Computed values

| compound | space group | method | result | measured |
|---|---|---|---|---|
| Sr6N2BiAs | Fm-3m | GGA-PBE | K0 45 GPa | - |
| perovskite CaRuO3 | - | CHGNet 0.3.0 (machine-learned potential) | mean atomic volume 11.7 Å3/atom | volume 11.29 Å³/atom (diffraction) |